Simulation summary

DFT-LDA predicts that PtRu in C2/m, #12 (remark: doubtful: it includes the strain energy of another functional's geometry) has an alloy formation energy referenced to the P63/mmc phases of ruthenium and platinum of 54.25 meV per atom.
r2SCAN meta-GGA gives Cd4Se3S in P-43m, #215 an average volume per atom of 28.0 Å^3/atom.
DFT (PBEsol) gives Co3NiAg4Cu8 in P3m1 a density of states within about 0.4 eV of the Fermi energy of 0.741 states/eV per atom, a DOS spin polarization near EF of -50.44 %, a maximum atom-resolved spin moment of 1.664 μ_B and a mixing energy relative to CoAgCu2 and NiAgCu2 in the P3m1 structure of 6.601 meV per atom.
r2SCAN meta-GGA predicts that a D023 Al3Zr(100) slab (8.0 Å film) has a density of states within about 0.2 eV of the Fermi energy of 0.460 states/eV per atom.
r2SCAN meta-GGA predicts that the (010) surface of Y2Sc3N5 in Immm (7.0 Å film) has an electron affinity χ of 2.86 eV.
DFT (PBEsol) gives TaHfC2 in P4/mmm, #123 a K0 of 300 GPa.
DFT (PBEsol) predicts that a NiPtSi2(100) slab in Pmn2_1, #31 (7.0 Å film) has a work function Φ of 4.87 eV.
DFT-LDA gives a slab model of the (0001) surface of SnMg3 (about 10 Å thick) a work function Φ of 3.81 eV.
HSE06@PBE predicts that a CsAsF6(11-20) slab in R-3, #148 (11.1 Å film) has a theoretical energy band gap of 8.18 eV.
DFT (PBEsol) gives an Al dopant on a Zn site in ZnCdPdTi in Pmm2, #25 (25% Al) an a-axis lattice constant of 3.014 Å, a b-axis length of 4.560 Å, a unit-cell parameter c of 4.688 Å, a mean dopant-site bond length (CN = 12) of 2.834 Å and a volume change per atom of 0.760 %.
DFT (PBEsol) gives MoVS2Se2 in P-6m2, #187 (under +2.4% of biaxial strain in the (0001) plane (on the ordered crystal's own axes)) a density of states within about 0.4 eV of the Fermi energy of 0.249 states/eV per atom, a DOS spin polarization near EF of -14.65 % and a maximum atom-resolved spin moment of 1.070 μ_B.
DFT (PBEsol) gives the neutral Ta vacancy (6-fold site) in NbTa2N3 in P-6, #174 (36-atom cell) a density of states within about 0.4 eV of the Fermi energy of 0.201 states/eV per atom.
SevenNet-0 (machine-learned potential) predicts that ScGa2PO7 in Cm has an E_form of -2.41 eV/atom.
HSE06@PBE predicts that the (100) surface of stishovite (SiO2) in P4_2/mnm, #136 (14.8 Å film) has an electron affinity χ of 3.41 eV. As measured, SiO2 (phase not stated) has an electron affinity of 0.9 eV.
DFT-LDA gives a 2D sheet of MoWS2Se2 in Cm, #8 (2 layers) (remark: doubtful) an electron affinity χ of 4.33 eV.
HSE03 predicts that an In3As2Sb(11-20) slab in P3m1, #156 (8.8 Å film) has an IP of 5.07 eV.
HSE06@PBE gives the (11-20) surface of Na2PdC2 in P-3m1 (4.5 Å film) a theoretical energy band gap of 2.05 eV. When bulk Na2PdC2 (P-3m1) is measured, the smallest direct gap is 2.09 eV (powder, diffuse reflectance).
DFT (PBEsol) gives the (010) surface of Al4P3As in Cm (7.8 Å film) an IP of 5.67 eV.
DFT-LDA gives an As dopant on a C site (site 3 of 8) in 24R-SiC (4.17% As) an a-axis lattice constant of 3.096 Å, a unit-cell parameter c of 60.81 Å, a mean dopant-site bond length (CN = 4) of 2.216 Å and a volume change per atom of 2.948 %.
HSE06@PBE predicts that a Zn2SSe(11-20) slab in P3m1, #156 (7.8 Å film) has a theoretical energy band gap of 3.49 eV.
DFT (PBEsol) gives Ge substituting for Si in TiSi in Cmmm (6.25% Ge) a density of states within about 0.4 eV of the Fermi energy of 0.599 states/eV per atom.
DFT (PBE) gives a Sn dopant on a P site in hexagonal Na3P (1 in 6) a net spin magnetization integrated over the cell of 1 μ_B and a maximum atom-resolved spin moment of 0.219 μ_B.
DFT (PBE) predicts that a m-ZrO2(010) slab (10.5 Å film) has an electron affinity χ of 1.66 eV. As measured, ZrO2 (phase not stated) has an electron affinity of 2.07 eV.
DFT-LDA predicts that a cubic InP(110) slab in F-43m, #216 (8.4 Å film) has a theoretical energy band gap of 1.09 eV. Measurements on bulk InP (F-43m) find a band gap of 1.34 eV (298 K).